{"compound": "BiFeRu₂", "space_group": "#225", "method": "PBE", "incompressibility [GPa]": 170}
{"compound": "Nb₄TiZrN₆", "space_group": "#5", "method": "r2SCAN", "electronic density of states near the Fermi level (within about 0.4 eV) [states/eV per atom]": 0.358}
{"compound": "CuAl", "space_group": "#194", "method": "PET-OMat-S (machine-learned potential)", "heat of formation [eV/atom]": -0.03, "observed": "CuAl (C2/m): formation enthalpy -9.8 kcal/mol (298 K)"}
{"compound": "TlFe₃Te₃", "space_group": "#176", "system": "uniaxial strain ε = +2.4% along [0001]", "method": "PBEsol", "total magnetic moment per atom [μ_B/atom]": 0.90}
{"compound": "TiGeO₄", "space_group": "#65", "method": "HSEsol", "calculated band gap Eg [eV]": 2.79}
{"compound": "gray selenium (Se)", "system": "biaxial ε∥ = +1.6%, (0001) plane", "method": "PBE+D3(BJ)", "(0001) out-of-plane strain [%]": -0.843}
{"compound": "TiHf₃O₈", "space_group": "#115", "method": "HSE06", "calculated minimum direct band gap [eV]": 3.850}
{"compound": "La₂Tl₂Sb₂O", "space_group": "#44", "method": "MACE-MPA-0 (machine-learned potential)", "incompressibility [GPa]": 41}
{"compound": "AlCNi₃", "space_group": "#221", "system": "fixed MgCNi₃ cell", "method": "MACE-MPA-0 (machine-learned potential)", "remark": "without LO-TO splitting", "highest Γ-point phonon frequency [cm-1]": 479}
{"compound": "2H-tungsten diselenide", "system": "biaxial ε∥ = +0.5%, (0001) plane", "method": "HSE06@PBE", "calculated band gap Eg [eV]": 1.26, "observed": "WSe2 (P63/mmc): band gap 1.2 eV (n-type)"}
{"compound": "AlIn₃Sb₃As", "space_group": "#47", "system": "uniaxial strain ε = +1.6% along [100]", "method": "LDA", "electronic density of states near the Fermi level (within about 0.2 eV) [states/eV per atom]": 0.564}
{"compound": "PZT 50/50 (Pb₂ZrTiO₆)", "space_group": "#107", "system": "biaxial ε∥ = -1.6%, (001) plane", "method": "r2SCAN", "E_strained − E_unstrained [meV per atom]": 4.311}
{"compound": "3C-SiC", "space_group": "F-43m", "method": "WC", "volume [Å³/atom]": 10.4, "observed": "volume 10.35 Å³/atom (diffraction)"}
{"compound": "GaIn₃", "space_group": "#65", "method": "LDA", "remark": "without LO-TO splitting", "highest Γ-point phonon frequency [cm-1]": 127}
{"compound": "GaInSe₂", "space_group": "#186", "method": "PBE+D3", "remark": "doubtful: it includes the strain energy of another functional's geometry", "heat of formation [eV/atom]": -0.54}
{"compound": "fcc titanium", "method": "TPSS", "electronic density of states near the Fermi level (within about 0.2 eV) [states/eV per atom]": 1.680, "⟨vF⟩ [10⁵ m/s]": 3.346}